Q: What does HISS give for Ag3AlGa2Se6 (P31m)?
A: The calculated band-gap energy is 1.5 eV.

Q: What does DFT-HSE06 give for W2CoRu5 (#139)?
A: The second-order elastic constant C33 is 493.8 GPa, the second-order elastic constant C44 is 255.1 GPa, the max. Γ phonon freq. (computed cell) is 280.4 cm⁻¹, the ν_VRH is 0.274, the aggregate compressional wave velocity VP is 6.402 km/s and the isotropic aggregate VS is 3.573 km/s.

Q: What does DFT-r2SCAN give for K2CdBrCl3 (Cm)?
A: The volume per atom is 29 Å³ per atom.

In experiments on LaAlO3 (R-3c), the volume is 11.05 Å³/atom (diffraction).
Q: What does PBEsol+D3(BJ) give for rhombohedral LaAlO3 (R-3c)?
A: The volume per atom is 11 Å³ per atom.

Task: estimate the rev-vdW-DF2 result for Co3Ag2Al (#12).
Answer: average DOS within approximately ±0.2 eV of the Fermi level 0.877 states/eV per atom, spin polarisation near the Fermi level -60.23 % and maximum atom-resolved spin moment 1.670 μ_B

Task: estimate the DFT-r2SCAN result for Ca5B3O9F (#8) (+1.5% [010] uniaxial strain, lateral dimensions fixed).
Answer: energy relative to the unstrained structure 1.414 meV atom⁻¹ and uniaxial stress (tension positive) 2.375 GPa

Q: What does PET-OMat-S (machine-learned potential) give for Sc2InN (#194)?
A: The volume per atom is 17 Å³ per atom.

Task: estimate the DFT (LDA) result for CuFeS2 (copper iron disulfide) (#5).
Answer: average DOS within approximately ±0.4 eV of the Fermi level 0.909 states/eV per atom

Task: estimate the r2SCAN+SOC result for FeNiP (#129).
Answer: total magnetic moment per atom 0.4 μ_B/atom

Task: estimate the DFT-r2SCAN result for NbRh (P4/mmm) (+0.8% biaxial strain in the (100) plane).
Answer: average DOS within approximately ±0.2 eV of the Fermi level 0.800 states/eV per atom, average electron speed at the Fermi level 6.259 10⁵ m/s, energy relative to the unstrained structure 2.635 meV atom⁻¹ and average in-plane stress (tensile positive) 3.404 GPa

Task: estimate the DFT-r2SCAN result for Pb7S5Se2 (#166).
Answer: lowest ω_opt(Γ) (< 0 if imaginary) 20.61 cm⁻¹

Q: What does DFT-r2SCAN give for Cs3PS3 (R3m)?
A: The length of lattice vector a is 10.89 Å, the c-axis length is 7.021 Å, the density ρ is 3.629 g/cc and the mean nearest-neighbor separation is 2.699 Å.